Simulation summary

[HSE06] KNa2AuSe2 (space group Pnnm): volume = 27.6 A^3/atom
[PBEsol] cubic FeWF₆ (space group Fm3̄m, #225): volume = 15.7 A^3/atom
[LDA] hexagonal ZrCuAl (space group P6₃/mmc, #194): volume = 16.0 A^3/atom
[r²SCAN+SOC] orthorhombic W₂Co₃Al (space group Cmmm, #65), ε_biax = -3.6% in the (001) plane: volume = 11.9 A^3/atom
[rSCAN] orthorhombic ordered Ga₀.₅Al₀.₅As₀.₅Sb₀.₅ (space group Pmm2, #25) (remark: doubtful: the cell isn't fully relaxed): volume = 25.9 A^3/atom
[r2SCAN] L12 Pt₃Ga (space group Pm3̄m, #221): volume = 14.9 A^3/atom [lab value: Pt3Ga (P4/mbm): volume = 14.76 Å³/atom (diffraction)]
[PET-MAD-S 1.6 (machine-learned potential)] monoclinic Sr₂PbSiCl₂ (space group C2/c, #15): volume = 31.4 A^3/atom
[BEEF-vdW] L12 Pt3Ti (space group Pm-3m): volume = 15.6 A^3/atom [lab value: volume = 14.80 Å³/atom (diffraction)]
[HSE06] rhombohedral Hf₂AuC (space group R3m, #160): volume = 16.5 A^3/atom
[WC] hexagonal Y₂AgAuTe (space group P6̄m2, #187), at a pressure of 3 GPa: volume = 24.7 A^3/atom
[rSCAN] Al2BP3 (space group P3m1), +1% uniaxial strain along [0001]: volume = 17.7 A^3/atom
[r2SCAN] trigonal BaSr₂MgSi₂O₈ (space group P3̄m1, #164): volume = 13.1 A^3/atom